DFT results

r²SCAN+rVV10 run on silver mercury tin selenide Ag2HgSnSe4 in Pc, monoclinic finished: crystal density = 6.39 g/cm³, ΔE vs. competing phases = 12 meV atom⁻¹, cohesive energy = 2.94 eV atom⁻¹ [experimental value: Ag2HgSnSe4 (orthorhombic, Pmn21): density 6.523 g/cm³ (calculated from X-ray cell)]
r²SCAN+U run on cadmium nickel fluoride CdNi2F7 in C2/c, monoclinic finished: maximum magnetic moment on an individual atom = 1.69 Bohr magnetons, magnetization = 0.00 T, energy of the lowest non-ferromagnetic order relative to the ferromagnetic state = -11.7 meV per magnetic atom
r²SCAN run on SrSiO3 in Cm finished: mean atomic volume = 15 Å³/atom [experimental value: SrSiO3 (C2/c): volume 14.87 Å³/atom (293 K, diffraction)]
HSE run on AlVO4 in F-43m finished: calculated smallest valence-to-conduction band separation at the same k-point = 5.17 eV